Within r2SCAN+rVV10, Nb2PTe2 (R-3m) is found to have a density of 6.77 g cm⁻³, a signed distance to the hull of all other phases (positive above) of 42 meV per atom, an atomization energy per atom of 5.16 eV per atom and a density of states at the Fermi level of 0.41 per eV per atom.
Within r2SCAN, from the optical spectrum, Al4GaNi3Si (P3m1) is found to have a free-carrier plasma frequency ωp of 6.74 eV.
Within HSE06, AlGaCu2S4 (I-4) is found to have a computed Eg of 2.61 eV.
GaMgBa (P-62m) was studied in r²SCAN, where its density equals 4.21 g cm⁻³, its signed distance to the hull of all other phases (positive above) equals 74 meV per atom, its atomization energy per atom equals 2.49 eV per atom and its density of states at the Fermi level equals 0.42 per eV per atom.
Be2OsHf (Amm2) was studied in r²SCAN, where its ΔHf equals -0.42 eV per atom.
MoCuCsSe4 (I-4) was studied in r2SCAN+rVV10, where its ΔHf equals -0.74 eV per atom.
When V2O5 (Pmmn) is measured, the smallest direct gap is 2.3 eV (powder, diffuse reflectance). V2O5 (C2/m) was studied in HSE06, where its computed lowest direct bandgap equals 3.31 eV.
Within HSE06, MnPtO3 (R3c) is found to have a computed lowest direct bandgap of 1.57 eV.
In2MgSe4 (P2_1/m) was studied in r²SCAN, where its r2SCAN electronic dielectric constant equals 6.37.
Within HSE06, BeBaB2O5 (C2) is found to have a computed lowest direct bandgap of 7.16 eV.
Experiment gives PbI2 (P-3m1) a refractive index of 2.7. 6H-PbI2 was studied in r2SCAN, of the electrons alone, at long wavelengths, where its n_max − n_min equals 0.313 and its refractive index n equals 2.371.
Within HSE06, TiSrBaO4 (I4mm) is found to have a computed Eg of 3.47 eV.
Experimentally, UOF4 (R3m) has a volume of 15.56 Å³/atom (diffraction). Within r2SCAN+D4, UOF4 (I4/m) is found to have an average volume per atom of 15.1 Å³ per atom.
Within DD-r2SCANH with spin-orbit coupling, Ca2H3I (P-3m1) is found to have a lowest direct band-to-band transition energy minus band gap in DD-r2SCANH of 0.74 eV.
Within an optimally tuned hybrid (PBE-based, with a spin-orbit correction), Cs3Bi2Cl9 (P-3m1) is found to have a computed optimally tuned hybrid-functional separation between the lowest direct gap and the fundamental gap of 0.16 eV.
CdHSI (Pmn21) was studied in optB86b-vdW, where its ΔHf equals -0.42 eV per atom.
Within r²SCAN, W2LiNaN2F8 (P-4) is found to have a ΔHf of -2.42 eV per atom.
Zr3C2Bi2 (R-3m) was studied in r2SCAN+rVV10, where its density equals 8.58 g cm⁻³, its signed distance to the hull of all other phases (positive above) equals -32 meV per atom, its atomization energy per atom equals 6.31 eV per atom and its density of states at the Fermi level equals 0.22 per eV per atom.
Within HSE06, U3Sr2Na2O12 (R-3m) is found to have a computed lowest direct bandgap of 3.81 eV.
Zr5CuPb3 (P63/mcm) was studied in r²SCAN, where its fraction of incident solar radiation absorbed by a flat surface equals 49 %, its plasmonic figure of merit −ε′/ε″ at 300 nm equals 0.00, its R(300 nm) equals 45 %, its visible light transmittance of a film 10 nm thick equals 25 %, its reflectivity difference ΔR between polarisations at λ = 300 nm equals 2 points and its ωp,mid/ωp,max (principal values) equals 0.43.
CaNaHF2 (R-3m) was studied in r²SCAN, where its static dielectric constant ε0 equals 10.1.
AuCl (P42/ncm) was studied in HSE06, where its computed Eg equals 2.92 eV.
Within an independent-particle absorption spectrum (r2SCAN, shifted to HSE06's gap), Ag3KS2 (Fd-3m) is found to have a high-frequency dielectric constant ε∞ in the independent-particle approximation of 5.66, a static birefringence Δn (IPA) of 0.000, a long-wavelength refractive index (IPA) of 2.38, a spread in the absorption edge across light polarizations of 0.00 eV and a computed optical absorption edge minus bandgap of 0.44 eV.
Nb3NaO8 (Cm) was studied in r²SCAN (remark: without LO-TO splitting), where its highest-frequency Γ mode without LO–TO splitting equals 942 cm⁻¹.
Within linear response in PBEsol, Bi2IrZr6 (P-62m) is found to have an electron-phonon coupling constant λ of 0.45.
Within r2SCAN+rVV10, CsTh2S6 (Imm2) is found to have a magnetization M of 0.00 Bohr magnetons per atom.
Within r2SCAN+rVV10, NbS3-I is found to have an electron density-of-states effective mass of 1.21 mₑ, a minimum directional electron effective mass of 0.31 mₑ, a m*e along the heaviest axis of 3.77 mₑ, a CB to CB+1 separation ΔE at the CBM k-point of 0.21 eV, a m*_DOS,h of 5.50 mₑ and a smallest principal effective mass of holes of 1.41 mₑ.
Within r²SCAN, BeNa2Cl4 (Pc) (remark: without LO-TO splitting) is found to have a highest-frequency Γ mode without LO–TO splitting of 582 cm⁻¹.
CuSrN (P4_2/mmc) was studied in r²SCAN, where its ΔHf equals -0.52 eV per atom.
In6HoNa (Fm-3m) was studied in r²SCAN (remark: 4f moments left out), where its magnetization M equals 0.00 Bohr magnetons per atom.
Ga2GeSi3P2 (R3m) was studied in r²SCAN, where its magnetization M equals 0.00 Bohr magnetons per atom.
Zn2P2Se6 (P-1) was studied in r²SCAN, where its electron density-of-states effective mass equals 0.67 mₑ, its minimum directional electron effective mass equals 0.25 mₑ, its m*e along the heaviest axis equals 0.97 mₑ, its CB to CB+1 separation ΔE at the CBM k-point equals 0.47 eV, its m*_DOS,h equals 1.14 mₑ and its smallest principal effective mass of holes equals 0.76 mₑ.